Simulation summary

At the r²SCAN level, Nb4TaTe4 in P-1, triclinic shows a volume per atom of 22.9 A^3/atom. At the r²SCAN level, NiLi3NCl in Imm2, orthorhombic shows a volume per atom of 16.1 A^3/atom. According to GGA-PBEsol, NbBa2O2F4 in I4/mmm, tetragonal has a volume per atom of 14.7 A^3/atom. Measurements on SnPtMgLi (F-43m) find a volume of 16.36 Å³/atom (diffraction). At the r²SCAN level, SnPtMgLi in F-43m, cubic shows a volume per atom of 16.7 A^3/atom. As measured, MgSb2O6 (P42/mnm) has a volume of 10.97 Å³/atom (diffraction). At the GGA-PBE level, MgSb2O6 in P-31m, trigonal shows a volume per atom of 12.2 A^3/atom. At the r²SCAN+rVV10 level, TiLi2GeO5 in P1, triclinic shows a volume per atom of 12.4 A^3/atom. According to r²SCAN, ZrSrN2 in P4/nmm, tetragonal has a volume per atom of 17.0 A^3/atom. According to GGA-PBEsol, CsAu4P4 in I-4m2 has a volume per atom of 23.5 A^3/atom.